We ran MACE-MPA-0 (machine-learned potential) on TiCoIrAl (Pmmm) and found that its volume per atom is 13.5 Å^3/atom.
Measurements on unstrained GeTe (Fm-3m) find a volume of 27.27 Å³/atom (diffraction). We ran MACE-MPA-0 (machine-learned potential) on cubic GeTe (Fm-3m) (+3% biaxial strain in the (001) plane) and found that its volume per atom is 28.7 Å^3/atom.
In experiments on OsSi (P213), the volume is 13.22 Å³/atom (diffraction). We ran DFT-LDA on B20 OsSi and found that its volume per atom is 13.1 Å^3/atom.
We ran DFT-LDA on Ge₂Ga₂Te₅ (P3̄m1) and found that its volume per atom is 25.9 Å^3/atom.
In experiments on CaSO4 (Cmcm), the volume is 12.63 Å³/atom (diffraction). We ran r2SCAN meta-GGA on anhydrite (CaSO4) (Cmcm) and found that its volume per atom is 12.7 Å^3/atom.
We ran r2SCAN meta-GGA on GaBNAs (R3m) (2 GPa) and found that its volume per atom is 13.1 Å^3/atom.
When Hf₄Cr₂BN (P3̄m1) is calculated with DFT (PBE), the volume per atom is 15.8 Å^3/atom.
When Li₂PbHfSe₄ (Pmm2) (1 GPa) is calculated with PET-OMat-S (machine-learned potential), the volume per atom is 23.6 Å^3/atom.
When TiSn₃S₄Se₄ (P3m1) (ε_[0001] = +2%, uniaxial) is calculated with PBE+D3(BJ), the volume per atom is 23.5 Å^3/atom.
In experiments on MgO (Fm-3m), the volume is 9.33 Å³/atom (diffraction). We ran PET-OMat-S (machine-learned potential) on MgO (Fm-3m) and found that its volume per atom is 9.6 Å^3/atom.
When ZrWMo₂N₄ (P2/m) is calculated with DFT (PBE), the volume per atom is 10.7 Å^3/atom.
We ran DFT (PBE) on CuAu-type In₀.₅Ga₀.₅As and found that its volume per atom is 26.6 Å^3/atom.
In experiments on MnSnO3 (R-3) at ambient pressure, the volume is 12.02 Å³/atom (diffraction). When LiNbO3-type MnSnO₃ (2.5 GPa) is calculated with DFT (PBEsol), the volume per atom is 11.6 Å^3/atom.
When Ca₄GdAu₂ (P1̄) is calculated with PBE+U, the volume per atom is 31.5 Å^3/atom.
Experimentally, unstrained Cs2TeCl6 (Fm-3m) has a volume of 31.65 Å³/atom (diffraction). We ran DFT (PBEsol) on vacancy-ordered double perovskite Cs₂TeCl₆ (Fm3̄m) ((001) plane strained biaxially by +1%) and found that its volume per atom is 32.0 Å^3/atom.
When ordered W₀.₅Mo₀.₅O₃ (P2₁/m) ((001) plane strained biaxially by -1%) is calculated with DFT (PBEsol), the volume per atom is 13.8 Å^3/atom.